Computed values

At the rev-vdW-DF2 level, rhombohedral PbSnI4 in R-3m, rhombohedral (ε_biax = +1.5% in the (0001) plane, all other strains zero) shows an avg. NN distance rNN of 3.241 angstrom, a shortest Sn nearest-neighbour distance of 3.223 angstrom and a distance from Sn to its farthest first-shell neighbor of 3.223 angstrom.
According to PBE+D4, Ga2Al2AsP3 in Fmm2 (+2% uniaxial strain along [010]) has a direction-averaged hole mass mh (harmonic mean) of 0.254 m₀, a strain energy of 3.088 meV per atom and a stress along the uniaxial loading direction (positive for tension) of 2.418 GPa.
At the GGA-PBEsol level, hexagonal Nb3AlC2 in P63/mmc, hexagonal (uniaxial strain ∥ [0001]: -0.5%) shows a volume of 13.2 Å³/atom.
At the r²SCAN level, trigonal WSiC2 in P3m1, trigonal shows a density of states at the Fermi level of 0.254 states/eV per atom and a Fermi-surface average of vF of 4.817 10⁵ m/s.
At the GGA-PBE level, tetragonal PbBi in P4/mmm, tetragonal shows a density of states N(E) averaged over approximately EF ± 0.2 eV of 0.528 states/eV per atom and a Fermi-surface average of vF of 11.02 10⁵ m/s.
At the GGA-PBE level, ZrTaCN in R3m (+1.5% biaxial strain in the (0001) plane) shows a length of lattice vector a of 3.257 angstrom, a cell parameter along the c axis of 15.65 angstrom, a theoretical density of 10.34 g/cm^3, an avg. NN distance rNN of 2.257 angstrom, a shortest Zr nearest-neighbour distance of 2.305 angstrom and a distance from Zr to its farthest first-shell neighbor of 2.349 angstrom.
According to r²SCAN, B1 BaTe (remark: without LO-TO splitting) has a highest phonon wavenumber at q = 0 (without LO–TO splitting) of 94 cm⁻¹.
At the HSE06@PBE level, SnSi3C4 in Amm2 (+0.8% uniaxial strain along [100]) shows a computed min. direct gap of 2.136 eV.
At the r²SCAN level, monoclinic Al5Co2MnPtNi in Pm, monoclinic shows a magnetization M of 0.32 Bohr magnetons per atom.
According to r²SCAN, orthorhombic Sc2CO5 in Imm2, orthorhombic (remark: doubtful: it includes the strain energy of another functional's geometry) has an E_f of -2.67 eV per atom.
According to SevenNet-l3i5 (machine-learned potential), orthorhombic HgGa2S4 in Ama2, orthorhombic has an incompressibility of 36 GPa. Experimentally, HgGa2S4 (defect chalcopyrite, I-4) has a bulk modulus of 48.1 GPa (powder, high-pressure experiment).
According to GGA-PBE, tetragonal Ba2AlNbO6 in P4/mmm, tetragonal has an incompressibility of 152 GPa.
According to SCAN, rutile WO2 has a density of states N(E) averaged over approximately EF ± 0.2 eV of 0.247 states/eV per atom.
At the r2SCAN+D3(BJ) level, monoclinic Bi3SbTe6 in Pm, monoclinic (uniaxial strain ∥ [100]: +2.4%) shows a distance from Sb to its farthest first-shell neighbor of 3.267 angstrom and a mean transverse strain ε_trans of -0.794 %.
At the rigid-ion Morse (force field) level, orthorhombic Sr2ZrTiO6 in Amm2, orthorhombic (remark: doubtful) shows a G_VRH of 101.5 GPa, an E_VRH of 255.1 GPa, a single-crystal elastic constant C11 of 337.3 GPa, a single-crystal elastic constant C12 of 87.86 GPa, a single-crystal elastic constant C13 of 96.48 GPa and a single-crystal elastic constant C33 of 335.9 GPa.
At the r²SCAN level, cubic perovskite NaSbO3 shows an E_f of -1.72 eV per atom.
According to PBE+rVV10L, tetragonal WSi2 (remark: doubtful: it includes the strain energy of another functional's geometry) has an E_f of -0.37 eV per atom. Experimentally, it has a formation enthalpy of -92 kJ/mol, or -0.318 eV/atom (MoSi2-type, C11b, 298 K).
At the HSE06 level, hexagonal-diamond Ge in P63/mmc, hexagonal (-3% biaxial strain parallel to (0001)) shows a computed bandgap energy of 0.23 eV.
According to r²SCAN, tetragonal LiInO2 in P41212, tetragonal (remark: doubtful: it includes the strain energy of another functional's geometry) has an E_f of -1.88 eV per atom.
According to MS2, monoclinic Ba2LaAg5Te6 in C2/m, monoclinic has a direction-averaged hole mass mh (harmonic mean) of 0.380 m₀.
At the PET-OMAD-S (machine-learned potential) level, TiO2-II in Pbcn (-1.5% biaxial strain in the (001) plane) shows a strain energy of 5.276 meV per atom and a ⟨σ∥⟩ (tension positive) of -5.756 GPa.
According to LAK, monoclinic ScTaO4 in P21, monoclinic (uniaxial strain ∥ [100]: +1%) has a computed min. direct gap of 3.794 eV.
At the MACE-MPA-0+D3(BJ) (machine-learned potential) level, rhombohedral PbBi2TiO6 in R3, rhombohedral shows a G_VRH of 14.56 GPa, an E_VRH of 41.14 GPa, a single-crystal elastic constant C11 of 147.4 GPa, a single-crystal elastic constant C12 of 129.8 GPa, a single-crystal elastic constant C13 of 55.04 GPa and a single-crystal elastic constant C33 of 64.65 GPa.
At the LDA level, tetragonal Sr2ZrSnO6 in P4/mmm, tetragonal (at 8 GPa) shows a G_VRH of 108.4 GPa, an E_VRH of 277.3 GPa, a single-crystal elastic constant C11 of 418.2 GPa, a single-crystal elastic constant C12 of 99.37 GPa and a single-crystal elastic constant C13 of 104.1 GPa.
According to B3LYP, CuAu-ordered Ga2SbAs (+2.25% biaxial strain parallel to (100)) (remark: doubtful: it includes the strain energy of another functional's geometry) has a strain energy of -3.717 meV per atom.
At the GGA-PBE level, 3C-SiC in F-43m (-1% biaxial strain in the (001) plane) shows a computed min. direct gap of 4.572 eV. In the lab, unstrained SiC (cubic, F-43m) shows a smallest direct gap of 6.0 eV (300 K).
At the vdW-DF-cx level, cubic Pb2FeCoO6 in Fm-3m, cubic shows a density of states N(E) averaged over approximately EF ± 0.2 eV of 0.592 states/eV per atom, a spin polarisation of the electronic states near the Fermi level of -9.86 % and a maximum local spin moment of 2.590 μ_B.
At the rSCAN level, Al3P2As in P3m1 shows a computed min. direct gap of 2.895 eV.
At the GGA-PBE level, triclinic Al2SnO5 in P-1, triclinic (ε_biax = +1.6% in the (001) plane, all other strains zero) shows a computed bandgap energy of 2.15 eV.
At the GW (G0W0@PBE) level, CsPbCl2Br in P4/mmm (-1% uniaxial strain along [100]) shows a computed min. direct gap of 2.640 eV. Experimentally, unstrained CsPbCl2Br (alloy, Pnma) has a band gap of 2.88 eV.
According to MACE-MPA-0 (machine-learned potential), rhombohedral Mn2HfTiO6 in R3, rhombohedral has a volume of 12.0 Å³/atom.
At the PET-MAD-S 1.6 (machine-learned potential) level, Pb2SnTiO6 in P4/mmm shows a volume of 12.9 Å³/atom.